* tetragonal NbRuRhAl in P4mm: r2SCAN meta-GGA volume 14.5 Å³/atom
* tetragonal Mo2RhPt in P4mm: r2SCAN meta-GGA C13 207.6 GPa, C33 405.2 GPa, C44 91.51 GPa, direction-averaged Drude plasma frequency 5.878 eV, free-carrier plasma energy in the ab plane 6.523 eV, c-axis Drude plasma frequency 4.309 eV
* Ti in P6/mmm, at 12 GPa: DFT (PBE) (remark: without LO-TO splitting) ω_max(Γ) 240 1/cm
* α-LiAlO2 in R-3m: DFT (PBEsol) frequency of the lowest Γ-point optical mode (negative values denote imaginary frequencies) 250.7 1/cm, average κ_L at room temperature 22.82 W m-1 K-1, κ_lat ⊥ c at room temperature 29.24 W m-1 K-1, phonon thermal conductivity along the c-axis at room temperature 9.970 W m-1 K-1, direction-averaged lattice contribution to the thermal conductivity at room temperature with every element isotopically pure 23.67 W m-1 K-1 [lab value: LiAlO2 (P41212): thermal conductivity 13.5 W/(m K) (300 K, experimental value quoted from Ortiz et al.)]
* tetragonal Nb2MoRu in P4/mmm: DFT (PBEsol) bulk elastic modulus 245 GPa
* BaAlSiH in P3m1: DFT (PBEsol) calculated energy band gap 0.64 eV
* rhombohedral Mg2TiSnO6 in R3: mBJ calculated energy band gap 4.44 eV
* tetragonal Pd2ZrSi2 in I4/mmm: PET-OMAD-S (machine-learned potential) bulk elastic modulus 167 GPa
* rock-salt AgBr in Fm-3m: DFT (PBEsol) arithmetic mean of the Voigt and Reuss shear moduli 10.60 GPa, VRH-averaged elastic modulus E 29.79 GPa, C11 78.29 GPa, C12 39.75 GPa, C44 6.94 GPa [lab value: shear modulus 8.7 GPa (isotropic-solid value), Young's modulus 25.3 GPa, C11 56 GPa (single crystal, 298 K), C12 33 GPa (single crystal, 293 K, ultrasonic), C44 7.2 GPa (single crystal, 293 K, ultrasonic)]
* rhombohedral MoWC2 in R-3m: DFT (PBEsol) volume 10.2 Å³/atom
* LiBaAs in P63/mmc: DFT-LDA heat of formation -1.02 eV atom⁻¹
* rhombohedral Ca2N in R-3m, under 3 GPa: DFT (PBE) mean density of states in a window of roughly ±0.2 eV centred on E_F 0.308 states/eV per atom, Fermi-surface average of v_F 4.495 10⁵ m/s, direction-averaged Drude plasma frequency 2.750 eV, free-carrier plasma energy in the ab plane 3.276 eV, c-axis Drude plasma frequency 1.109 eV, orientationally averaged ρλ figure of merit 29.73 10⁻¹⁶ Ω m² [lab value: Ca2N (R-3m) at ambient pressure: plasma energy 2.78 eV (Drude-Lorentz fit to reflectivity)]
* InAl3Sb2As2 in P-4m2: PBE0 calculated minimum direct band gap 2.260 eV
* B2 ScRu in Pm-3m: rev-vdW-DF2 volume 16.3 Å³/atom [lab value: volume 16.43 Å³/atom (diffraction)]
* tetragonal InAlP2 in P-4m2, -1.2% strain applied along the [100] axis: GFN1-xTB (tight binding) volume 23.6 Å³/atom
* cubic Zr3TiN4 in Pm-3m: DFT-LDA mean density of states in a window of roughly ±0.4 eV centred on E_F 0.380 states/eV per atom, enthalpy of mixing ΔH_mix from the Fm-3m end members TiN and ZrN 58.89 meV per atom